| formula | symmetry | system | functional | remark | result | measured |
|---|---|---|---|---|---|---|
| rhombohedral ordered Ti$_{0.6}$Zr$_{0.4}$N | R$\bar{3}$m, no. 166 | - | DFT-PBEsol | doubtful: it includes the strain energy of another functional's geometry | ΔE$_f$ -1.91 eV/atom | - |
| La2CoO4 | I4/mmm | +2.4% biaxial strain in the (001) plane, other dimensions held | SevenNet-l3i5 (machine-learned potential) | - | strain energy 12.54 meV/atom; avg. in-plane stress (+ = tension) 5.845 GPa | - |
| rock-salt manganese(II) oxide | - | - | DFT-PBE | not the ground state; without LO-TO splitting | maximum zone-center phonon frequency (no LO-TO splitting) 267 cm-1 | highest zone-centre phonon 293.6 cm⁻¹ (rhombohedrally distorted rock salt, type-II antiferromagnetic, single crystal, 4.3 K, inelastic neutron scattering) |
| TiBr3 | R-3 | - | rev-vdW-DF2 | - | cell volume per atom 26.8 Å3/atom | volume 28.21 Å³/atom (diffraction) |